First-principles data

hybrid DFT (HSE06) run on NaLaBiScO6 (Pc) finished: theoretical minimum vertical gap between the valence and conduction bands = 3.73 eV
hybrid DFT (HSE06) run on Ag7Te4 (P4_332) finished: theoretical electronic band gap = 0.00 eV
DFT (r2SCAN) run on Mn2Fe7Si3 (0001) surface (P3m1) finished: surface formation energy = 2.11 J/m²
DFT (r2SCAN) run on Mg3Ni3Al2 (21-31) surface (R-3m), nonmagnetic calculation finished: surface formation energy = 1.56 J/m²
r2SCAN+rVV10 run on Sn2SiSe4 (P2_12_12_1) finished: mass per unit volume = 4.89 g/cm^3, energy relative to competing phases = 30 meV atom⁻¹, cohesive energy (E_coh) = 3.66 eV/atom
hybrid DFT (HSE06) run on silicon phosphide (SiP) (Cmc2_1) finished: theoretical minimum vertical gap between the valence and conduction bands = 2.43 eV, mass per unit volume = 2.11 g/cm^3, energy relative to competing phases = -66 meV atom⁻¹ [lab value: band gap 1.71 eV, density 2.4 g/cm³ (powder)]
DFT (r2SCAN) run on tin tetraborate (SnB4O7) (P-1) finished: incompressibility = 29 GPa
r2SCAN+rVV10 run on defect chalcopyrite cadmium aluminum selenide (101) surface (I-4) (remark: may be polar) finished: surface formation energy = 0.63 J/m²
DFT (r2SCAN) run on Ti5NbC6 (C2/m) finished: shear modulus G = 204 GPa, Young's modulus = 490 GPa
DFT (r2SCAN) run on Na3ScV2O8 (Pnnm), neutral O monovacancy, at the O-rich extreme finished: ΔE_f = 4.86 eV
DFT (r2SCAN) run on Ni4RhGaAl4 (11-20) surface (R3m) finished: adsorption energy of intact H2 (r²SCAN) = -0.11 eV
DFT (r2SCAN) run on Ru4Ta3O14 (001) surface (P4_2/mnm) finished: work function = 5.07 eV